Computed values

Sb₂RuFeO₆ [C2/m, No. 12] (at a pressure of 10 GPa) was studied in DFT (PBE), where its cell volume per atom equals 11.6 Å^3/atom. Within PBE+D3(BJ), ordered WS₀.₂₅Se₁.₇₅ [P3m1, No. 156] (ε_biax = -1% in the (0001) plane) is found to have a cell volume per atom of 19.2 Å^3/atom. Within DFT (PBEsol), Ga3Al2As5 [R3m] is found to have a cell volume per atom of 22.8 Å^3/atom. Within SevenNet-l3i5 (machine-learned potential), EuSn₃ [Pm-3m, No. 221] (remark: not the ground state) is found to have a cell volume per atom of 27.5 Å^3/atom. PbMgSSe [P4/mmm, No. 123] was studied in DFT (PBEsol), where its cell volume per atom equals 23.5 Å^3/atom. Ti₃W₂VN₆ [Amm2, No. 38] (at a pressure of 6 GPa) was studied in PET-OMat-S (machine-learned potential), where its cell volume per atom equals 9.5 Å^3/atom. Within r2SCAN meta-GGA, NaCl-type sodium bromide is found to have a cell volume per atom of 26.2 Å^3/atom. Measurements on it find a volume of 26.64 Å³/atom (diffraction). Ag₂PbP₂O₇ (silver lead diphosphate) [P-1, No. 2] was studied in DFT (PBEsol), where its cell volume per atom equals 13.7 Å^3/atom. Experiment gives it a volume of 14.17 Å³/atom (diffraction).